DFT results

| Compound | Symmetry | Case | lab value | Method | Result |
|---|---|---|---|---|---|
| calcite-type VBO3 | R-3c | - | net moment = 0.362 μB/atom (from static magnetisation) | PW91 | net magnetic moment μ 0.4 μB per atom |
| AuHf2 | I4/mmm | - | - | PBEsol | bulk resistivity × MFP, basal plane 18.89 10⁻¹⁶ Ω m² |
| CdAl2O4 | Fd-3m | on the lattice of CdGa2O4 | - | PBEsol | electron band mass 0.26 m0 |
| Al3Zr4 | P6/mmm | (0001) plane strained biaxially by -1.2% | unstrained Al3Zr4 (P6/mmm): density = 5.3 g/cm³; unstrained Al3Zr4 (Z, P6/mmm): a = 5.433, c = 5.39 Å | r²SCAN | length of lattice vector a 5.374 Å; lattice parameter c 5.421 Å; ρ_calc 5.461 g/cm³; mean distance to the closest neighbouring atom 2.779 Å; shortest Zr nearest-neighbour distance 2.595 Å; distance from Zr to its farthest first-shell neighbor 3.363 Å |
| Cd4SrS5 | R-3m | under 1.5 GPa | - | PBEsol | cell volume per atom 21 A^3/atom |
| cubic SnK2Br6 | Fm-3m | - | SnK2Br6 (phase not stated): bulk modulus = 12.5 GPa | PBE | bulk modulus B0 11 GPa |
| TaCa2ScO6 | Pmm2 | - | - | PBE | theoretical smallest valence-to-conduction band gap at the same k-point 3.064 eV |
| hexagonal Y2O3 | P-3m1 | (10-10) plane strained biaxially by -2% | - | PBEsol | E_strained − E_unstrained 4.999 meV atom⁻¹; ⟨σ∥⟩ (tension positive) -2.869 GPa |